DFT results

| Compound | Space group | System | experiment | Theory | Average volume per atom [Å³/atom] |
|---|---|---|---|---|---|
| C40 tantalum digermanide | - | - | volume 15.79 Å³/atom (diffraction) | LDA | 15.7 |
| zinc telluride (ZnTe) | R3m | - | ZnTe (F-43m): volume 28.22 Å³/atom (diffraction) | Stillinger-Weber (force field) | 28.4 |
| CaGa2Se2Te2 | Cccm | - | - | PET-OMAD-S (machine-learned potential) | 27.4 |
| BaCaNi | P2$_{1}$/m | - | - | LDA | 31.0 |
| TiNiCuAl | P6$_{3}$mc | - | - | PET-OMat-S (machine-learned potential) | 13.7 |
| Ag$_{3}$AuSe$_{2}$ | R32 | -1% axial strain in the [11$\bar{2}$0] direction | unstrained Ag3AuSe2 (I4132): volume 20.62 Å³/atom (diffraction) | PET-MAD-S 1.6 (machine-learned potential) | 22.4 |
| K2Na2MgZn3P4 | Fmm2 | - | - | HSE06 | 21.9 |
| Al$_{5}$P$_{3}$Bi$_{2}$ | R3m | - | - | PET-OMat-S (machine-learned potential) | 25.2 |
| A15 Mo$_{3}$Ir | - | -2% axial strain in the [111] direction | - | PBEsol | 15.0 |
| Ge3Sn6C | R3m | at 1.5 GPa | - | r²SCAN | 26.8 |
| Rh$_{10}$SnPb | C2/m | -2% axial strain in the [100] direction | - | PBEsol | 14.6 |
| NbMo$_{2}$W | Ama2 | - | - | PBEsol | 16.2 |
| Ta2WVP4 | P-6m2 | - | - | PBEsol | 14.5 |
| Zn$_{5}$Sn$_{3}$Se$_{8}$ | R$\bar{3}$m | - | - | HSE06 | 21.9 |
| La$_{2}$CaAl | P4mm | - | - | r²SCAN | 33.2 |
| Hf$_{2}$PtNi | Amm2 | - | - | PBEsol | 17.2 |